Crystal & Symmetry & System & experiment & Theory & Remark & Result \\
\hline
double perovskite cesium silver indium bromide & Fm$\bar{3}$m, #225 & - & - & PET-OMat-S (machine-learned potential) & - & bulk modulus 22 GPa \\
TaSiC$_{2}$ & R3m, #160 & - & - & GGA-PBEsol & - & lattice constant a 3.190 Å; lattice constant c 16.57 Å; density 7.950 g/cm³; mean distance to the nearest neighbour 1.956 Å \\
Sc$_{2}$GaAlO$_{6}$ & R3, #146 & 7.5 GPa & - & GGA-PBEsol & - & lattice constant a 5.078 Å; lattice constant c 13.20 Å; density 4.779 g/cm³; mean distance to the nearest neighbour 1.917 Å; shortest distance from Al to its first shell of neighbours 1.860 Å; longest distance from Al to its first shell of neighbours 1.947 Å \\
In3GaN4 & Cm & +1.2% biaxial strain in the (001) plane & - & r²SCAN & - & calculated band gap 0.17 eV \\
Mn$_{4}$Fe$_{4}$CO & Pmmm, #47 & - & - & GGA-PBEsol & - & magnetic moment 1.85 μB/atom \\
TiNbSi$_{4}$ & F222, #22 & +1.5% biaxial strain parallel to (100) & - & GGA-PBEsol & - & longest distance from Nb to its first shell of neighbours 2.835 Å; strain normal to the (100) plane -0.516 % \\
Pb2HfTiO6 & P4/mmm & - & - & HSE & - & calculated band gap 2.88 eV \\
MoCo2Al & P4/mmm & on the lattice of TiCo2Al & - & PW91 & - & density of states within about 0.2 eV of the Fermi level 0.865 states/eV per atom; mean Fermi velocity 2.260 10⁵ m/s; spin polarisation near the Fermi level 50.44 %; largest spin moment on one atom 1.104 μB \\
YNbCS & R3m, #160 & 1.5 GPa & - & r2SCAN+rVV10 & - & density of states within about 0.2 eV of the Fermi level 0.245 states/eV per atom; mean Fermi velocity 3.260 10⁵ m/s \\
S & P3121 & - & S (Fddd): highest zone-centre phonon = 476.8 cm⁻¹ (vibrational spectroscopy below 20 K) & rSCAN & without LO-TO splitting & highest zone-center phonon 491 cm-1 \\
erbium niobate & I$\bar{4}$m2, #119 & - & - & GGA-PBEsol & - & volume 14.4 Å³/atom \\
Ta$_{4}$VN$_{5}$ & P$\bar{6}$m2, #187 & - & - & PET-OMat-S (machine-learned potential) & without LO-TO splitting & highest zone-center phonon 614 cm-1 \\
MnCoFe$_{6}$ & R$\bar{3}$m, #166 & - & - & MACE-MPA-0 (machine-learned potential) & - & volume 11.6 Å³/atom \\
zinc-blende AlP & F-43m & at 6 GPa & - & RPBE+D3 & - & volume 19.3 Å³/atom \\
copper(I) sulfide & Pn$\bar{3}$m, #224 & +1.5% biaxial strain parallel to (001) & unstrained Cu2S (phase not stated): band gap = 1.2 eV (0 K) & GGA-PBEsol & - & calculated band gap 1.17 eV \\
Al$_{2}$PBi & R$\bar{3}$m, #166 & - & - & LDA (VWN)+SOC & - & density of states at the Fermi level 0.408 states/eV per atom; mean Fermi velocity 9.184 10⁵ m/s \\
octalithium plumbate & R$\bar{3}$, #148 & - & - & GGA-PBE & doubtful: it includes the strain energy of another functional's geometry & formation energy -1.67 eV/atom \\
GeGa$_{2}$Te$_{4}$ & I$\bar{4}$m2, #119 & - & - & GGA-PBEsol & - & volume 26.5 Å³/atom \\
RbLaMnO$_{3}$ & Imm2, #44 & 2 GPa & - & GGA-PBEsol & - & magnetic moment 0.51 μB/atom \\
In$_{2}$GaAlO$_{6}$ & P$\bar{6}$m2, #187 & under uniaxial strain of +0.8% in the [0001] direction & - & HSE06@PBE & - & calculated band gap 3.42 eV \\
calcite-type gallium borate & R$\bar{3}$c, #167 & +2% biaxial strain parallel to (0001) & - & MACE-MPA-0 (machine-learned potential) & - & energy relative to the unstrained cell 10.21 meV/atom; mean in-plane stress, positive in tension 8.821 GPa \\
ZnSnO3 & R3c & - & - & r²SCAN & doubtful: it includes the strain energy of another functional's geometry & energy relative to the Cm structure -198.3 meV/atom \\
W$_{2}$RuAl$_{5}$ & P4/mmm, #123 & - & - & MACE-MPA-0 (machine-learned potential) & - & volume 14.8 Å³/atom \\
LiNaO$_{2}$ & P4/mmm, #123 & - & - & GGA-PBE & - & volume 11.6 Å³/atom \\
Ruddlesden-Popper La$_{2}$CoO$_{4}$ & I4/mmm, #139 & under uniaxial strain of -2% in the [100] direction & unstrained La2CoO4 (Cmce): volume = 13.50 Å³/atom (diffraction) & GGA-PBE & - & volume 13.4 Å³/atom \\
Pb$_{2}$Sn$_{4}$S$_{3}$Se$_{3}$ & P2/m, #10 & - & - & GGA-PBE & - & volume 27.5 Å³/atom \\
HfZrTi2O8 & C222 & - & - & GGA-PBEsol & - & volume 12.7 Å³/atom \\
Ag2CdPb & Fm-3m & on the lattice of Li2CdPb & - & PET-OMat-S (machine-learned potential) & - & elastic constant C11 86.82 GPa; elastic constant C12 91.68 GPa; elastic constant C44 21.10 GPa \\
CdMg2Se3 & P-3m1 & - & - & PET-OMat-S (machine-learned potential) & - & formation energy -0.97 eV/atom \\
O3-NaVS2 & R-3m & on the lattice of NaCrS2 & - & GGA-PBEsol & - & density of states within about 0.2 eV of the Fermi level 1.039 states/eV per atom; mean Fermi velocity 0.840 10⁵ m/s; spin polarisation near the Fermi level 99.39 %; largest spin moment on one atom 1.833 μB \\
Ba$_{2}$CuTeSe$_{6}$ & I4/m, #87 & - & - & GGA-PBEsol & - & lowest optical phonon at the zone centre (negative if imaginary) -37.65 cm⁻¹ \\
4H-PbI2 & P63mc & - & PbI2 (P63mc): band gap = 2.49 eV (nanostructure, 27 nm, 4 K, band-edge exciton photoluminescence peak wavelength) & HSEsol & - & calculated band gap 2.85 eV \\